Q: What does a learned potential, on a structure that the potential relaxed and DFT didn't give for Na4Cu2NiF10 (P21/c)?
A: The MLIP-relaxed volume (no DFT relaxation) is 11.85 Å³/atom, the formation energy from a machine-learning potential on its own relaxed structure without DFT relaxation is -2.474 eV per atom and the machine-learned force field energy above the hull of competing phases (MLFF-optimised geometry, not optimised by DFT) is 12 meV atom⁻¹.

Q: What does r2SCAN+rVV10 give for Ga<sub>3</sub>WN<sub>5</sub> (gallium tungsten nitride) (Pc)?
A: The magnetization M is 0.00 μ_B/atom.

Task: estimate the r2SCAN+rVV10 result for zinc cyanamide (ZnCN<sub>2</sub>) (R3m).
Answer: calculated direct gap E<sub>g</sub>^dir 3.58 eV

Task: estimate the r2SCAN+U result for VSbF<sub>8</sub> (P-1).
Answer: formation energy per atom -2.74 eV per atom

Task: estimate the r2SCAN result for Al2MoO5 (C2/c).
Answer: formation energy per atom -2.82 eV per atom

Task: estimate the PBEsol result for B20 iron germanide (P2<sub>1</sub>3).
Answer: formation energy per atom -0.18 eV per atom

Task: estimate the the learned potential PET-MAD, at its own relaxed structure and not DFT's result for lanthanum oxide (La<sub>2</sub>O<sub>3</sub>) (I-42d).
Answer: equilibrium volume predicted by a machine-learned interatomic potential 18.38 Å³/atom, formation energy ΔE<sub>f</sub> with structures relaxed and evaluated by a machine-learned interatomic potential -3.614 eV per atom and energy relative to competing phases from a machine-learning potential at its own optimized geometries 75 meV atom⁻¹
When La2O3 (A-type hexagonal, P-3m1) is measured, the formation enthalpy is -1793.7 kJ/mol. When La2O3 (Ia-3) is measured, the volume is 18.62 Å³/atom (diffraction).

Q: What does r2SCAN+rVV10 give for GaCu<sub>5</sub>O<sub>3</sub>S (Cmc2<sub>1</sub>)?
A: The formation energy per atom is -0.71 eV per atom.

Task: estimate the HSE06+D3 result for FeSc2TaS6 (P-31m).
Answer: magnetization M 0.00 μ_B/atom

Q: What does r2SCAN give for B2 ScPt (Pm-3m)?
A: The atomic volume is 17.7 Å³/atom.
As measured, it has a volume of 17.45 Å³/atom (diffraction).

Task: estimate the r2SCAN result for BaZnO (barium zinc oxide) (P3m1).
Answer: atomic volume 21.0 Å³/atom

Task: estimate the r2SCAN result for IrZn4C3 (P1).
Answer: magnetization M 0.00 μ_B/atom

Q: What does r2SCAN+U+rVV10 give for CuZnVO<sub>4</sub> (copper zinc vanadium oxide) (R3)?
A: The density is 4.31 g/cc and the decomposition energy (negative if stable) is 22 meV atom⁻¹.

Q: What does r2SCAN+U give for Cu<sub>2</sub>NiO<sub>3</sub> (copper nickel oxide) (P-1)?
A: The atomic volume is 9.7 Å³/atom.

Task: estimate the r2SCAN+DMFT at 600 K with a fixed double counting result for Ti₃PbN (Pm-3m, cubic) (double counting: fixed, bands: r2scan, kelvin: 600).
Answer: smaller of the magnetic-ion shares of the valence and conduction band edge states in DMFT, taken as 0 when no gap exists or a wide band sets it 0.00 %

Q: What does r2SCAN+rVV10 give for Nb4P3N (R3m)?
A: The formation energy per atom is -1.06 eV per atom.

Task: estimate the r2SCAN+rVV10 result for HgBe<sub>3</sub>O<sub>4</sub> (mercury beryllium oxide) (Cm).
Answer: formation energy per atom -2.33 eV per atom

Q: What does r2SCAN give for Nb6Mn6BeSi4C (P-62m) (remark: the magnetic order is undecided)?
A: The magnetization M is 0.00 μ_B/atom.

Task: estimate the r2SCAN result for SrTiO (C2/m).
Answer: magnetization M 0.03 μ_B/atom

Q: What does r2SCAN give for MgCr<sub>3</sub>Te<sub>6</sub> (magnesium chromium telluride) (P-31m)?
A: The density is 6.16 g/cc, the decomposition energy (negative if stable) is 104 meV atom⁻¹, the energy of cohesion is 3.03 eV per atom and the DOS(E<sub>F</sub>) is 0.40 per eV per atom.

Task: estimate the r2SCAN result for Ir<sub>2</sub>SiO<sub>6</sub> (P2<sub>1</sub>).
Answer: maximum atomic magnetic moment μ<sub>max</sub> 0.31 Bohr magnetons, magnetization 0.00 T, absolute spin polarisation at the Fermi level 0.00 % and energy of the lowest non-ferromagnetic order relative to the ferromagnetic state -16 meV per magnetic atom

Q: What does r2SCAN give for Ge<sub>3</sub>MoN<sub>3</sub> (C2/c)?
A: The formation energy per atom is -0.18 eV per atom.

Q: What does r2SCAN+rVV10 give for Ag<sub>2</sub>ScCl<sub>7</sub> (silver scandium chloride) (P4/mmm)?
A: The density is 3.17 g/cc, the decomposition energy (negative if stable) is 87 meV atom⁻¹, the energy of cohesion is 3.24 eV per atom and the DOS(E<sub>F</sub>) is 0.30 per eV per atom.

Task: estimate the r2SCAN result for Zr<sub>2</sub>TiO<sub>6</sub> (zirconium titanium oxide) (P2<sub>1</sub>/c).
Answer: formation energy per atom -3.57 eV per atom